Within r2SCAN, CrCuRbS4 in I-4 is found to have a volume of 24 Å³ per atom.
Within r2SCAN, rock-salt OTa is found to have a volume of 11 Å³ per atom. Experiment gives it a volume of 10.50 Å³/atom (diffraction).
Within r2SCAN, Ag2Yb in Imma is found to have a volume of 22 Å³ per atom. Experimentally, Ag2Yb (Imma) has a volume of 22.93 Å³/atom (diffraction).
AlK2Li3Se4 in C222 was studied in PBE, where its volume equals 25 Å³ per atom.